Compound, Symmetry, Case, Functional, Remark, Result, lab value
Mo4AlSe8, F-43m, -, GGA-PBE, "doubtful: the average over energy may be far from the value at the Fermi level itself, and can even change the other way", density of states N(E) averaged over approximately E_F ± 0.4 eV 0.387 states/eV per atom, -
W2MoReS8, P-6m2, +4.5% shear strain between [1-100] and [0001], PBE+D3(BJ), -, density of states N(E) averaged over approximately E_F ± 0.4 eV 0.255 states/eV per atom; strain-induced change in total energy 2.406 meV/atom; shear stress 0.890 GPa, -
orthorhombic LaTiO3, -, -0.75% biaxial strain parallel to (001), WC, "doubtful: the average over energy may be far from the value at the Fermi level itself, and can even change the other way", density of states N(E) averaged over approximately E_F ± 0.4 eV 0.427 states/eV per atom, -
W3ReS8, P-6m2, at 1.5 GPa, GFN1-xTB (tight binding), doubtful: it relaxed to a cell whose proportions differ from the given one's by over 8%, density of states N(E) averaged over approximately E_F ± 0.4 eV 0.200 states/eV per atom, -
Hf3NbO8, Amm2, +0.75% biaxial strain in the (001) plane, GGA-PBE, doubtful, density of states N(E) averaged over approximately E_F ± 0.4 eV 0.300 states/eV per atom, -
orthorhombic HfNb2TiO8, Pmm2, -, optB88-vdW, doubtful, density of states N(E) averaged over approximately E_F ± 0.4 eV 0.559 states/eV per atom; DOS spin polarization near E_F 20.91 %, -
rhombohedral CoNiSi4, R-3m, uniaxial [1-100] strain of +1%, optB88-vdW, -, density of states N(E) averaged over approximately E_F ± 0.4 eV 0.211 states/eV per atom, -
Zr2CN, P3m1, -, GGA-PBEsol, -, density of states N(E) averaged over approximately E_F ± 0.4 eV 0.245 states/eV per atom; total-energy difference E − E(ordered P-3m1) -15.41 meV/atom, -
hexagonal TiTa8AlC6, P-6m2, +2.4% biaxial strain parallel to (0001), GGA-PBEsol, -, density of states N(E) averaged over approximately E_F ± 0.4 eV 0.485 states/eV per atom; largest single-site spin moment (m_max) 0.001 μB; strain-induced change in total energy 23.12 meV/atom; mean in-plane stress σ_∥ (positive = tensile) 11.52 GPa; DOS spin polarization near E_F 1.48 %, -
orthorhombic RhIr3O8, Cmmm, -, DFT-LDA, -, "density of states N(E) averaged over approximately E_F ± 0.4 eV 0.466 states/eV per atom; Hill-averaged shear modulus G_H 104.4 GPa; isotropic Young's modulus in the Voigt–Reuss–Hill (VRH) scheme 281.8 GPa; ν (Hill average) 0.350; speed of sound (longitudinal, polycrystalline) 6.463 km/s; shear sound speed (polycrystalline) 3.106 km/s", -
cubic NaW2O4, Fd-3m, at a pressure of 3 GPa, GGA-PBE, -, density of states N(E) averaged over approximately E_F ± 0.4 eV 0.654 states/eV per atom, -
orthorhombic Nb3VO8, Cmmm, "uniaxially strained by +2.4% along [001], zero transverse strain", GGA-PBEsol, -, density of states N(E) averaged over approximately E_F ± 0.4 eV 0.502 states/eV per atom; DOS spin polarization near E_F 30.94 %; largest single-site spin moment (m_max) 1.944 μB; strain-induced change in total energy 6.162 meV/atom; uniaxial stress (tension positive) 7.767 GPa, -
orthorhombic TiNi, Pmma, at a pressure of 9 GPa, SCAN, -, density of states N(E) averaged over approximately E_F ± 0.4 eV 0.898 states/eV per atom, -
rhombohedral IrCo, R-3m, uniaxial [0001] strain of -2.4%, GGA-PBE, -, density of states N(E) averaged over approximately E_F ± 0.4 eV 1.260 states/eV per atom; largest single-site spin moment (m_max) 1.431 μB, -
beta-Fe2PO5, -, uniaxial [110] strain of -0.5%, r2SCAN meta-GGA, doubtful: the result may have an error that comes from the set-up or the analysis, density of states N(E) averaged over approximately E_F ± 0.4 eV 0.127 states/eV per atom, -
orthorhombic Cu12Sn3Sb, Pmm2, -1.5% biaxial strain parallel to (001), GGA-PBE, -, density of states N(E) averaged over approximately E_F ± 0.4 eV 0.255 states/eV per atom; mean in-plane stress σ_∥ (positive = tensile) -2.516 GPa, -
hexagonal VTaC2, P-6, -, GGA-PBE, "doubtful: the average over energy may be far from the value at the Fermi level itself, and can even change the other way", density of states N(E) averaged over approximately E_F ± 0.4 eV 0.526 states/eV per atom, -
W3TaS4Se4, P3m1, -, PBE+D3(BJ), doubtful, density of states N(E) averaged over approximately E_F ± 0.4 eV 0.195 states/eV per atom, -
orthorhombic Mg2Cu, Fddd, uniaxial [010] strain of +2%, WC, -, density of states N(E) averaged over approximately E_F ± 0.4 eV 0.348 states/eV per atom, -
orthorhombic ZrTi3Si8, C222, +1.5% biaxial strain parallel to (001), GGA-PBE, -, density of states N(E) averaged over approximately E_F ± 0.4 eV 0.375 states/eV per atom; strain-induced change in total energy 7.014 meV/atom; mean in-plane stress σ_∥ (positive = tensile) 4.916 GPa, -
cubic Mn4Ni3Pd, Im-3m, -, GGA-PBEsol, -, density of states N(E) averaged over approximately E_F ± 0.4 eV 0.802 states/eV per atom; largest single-site spin moment (m_max) 3.271 μB, -
Ti2NiSi3, C222, -, GGA-PBE, -, density of states N(E) averaged over approximately E_F ± 0.4 eV 0.778 states/eV per atom, -
TiSnSe4, Imma, -, r2SCAN meta-GGA, -, density of states N(E) averaged over approximately E_F ± 0.4 eV 0.252 states/eV per atom, -
In3Al3N4As2, P3m1, -1.5% biaxial strain in the (0001) plane, LAK, -, density of states N(E) averaged over approximately E_F ± 0.4 eV 0.052 states/eV per atom, -
orthorhombic Ti3MoAl8, Imm2, uniaxial [100] strain of -2%, r2SCAN meta-GGA, -, density of states N(E) averaged over approximately E_F ± 0.4 eV 0.501 states/eV per atom, -
HfMn2, P63/mmc, -, WC, -, density of states N(E) averaged over approximately E_F ± 0.4 eV 1.296 states/eV per atom, -
trigonal WNb3S7Se, P3m1, +1% biaxial strain parallel to (0001), DFT-LDA, doubtful, density of states N(E) averaged over approximately E_F ± 0.4 eV 0.538 states/eV per atom, -
rhombohedral Al4HfZrC5, R3m, +1.5% biaxial strain parallel to (0001), vdW-DF-C09, -, density of states N(E) averaged over approximately E_F ± 0.4 eV 0.164 states/eV per atom, -
tetragonal AuMnSb, I-4m2, -, WC, -, density of states N(E) averaged over approximately E_F ± 0.4 eV 0.228 states/eV per atom; largest single-site spin moment (m_max) 4.349 μB, AuMnSb (F-43m): ordered moment = 4.2 μB (for Mn)
hexagonal Nb3AlC2, P63/mmc, +1% biaxial strain parallel to (0001), GGA-PBEsol, -, density of states N(E) averaged over approximately E_F ± 0.4 eV 0.316 states/eV per atom; strain-induced change in total energy 3.486 meV/atom; mean in-plane stress σ_∥ (positive = tensile) 4.183 GPa, -
trigonal Hf3Nb3Al2C4, P-3m1, uniaxial [0001] strain of +1.5%, WC, -, density of states N(E) averaged over approximately E_F ± 0.4 eV 0.317 states/eV per atom, -
trigonal Sn4S3Se3Te2, P3m1, -, optB88-vdW, -, density of states N(E) averaged over approximately E_F ± 0.4 eV 0.459 states/eV per atom, -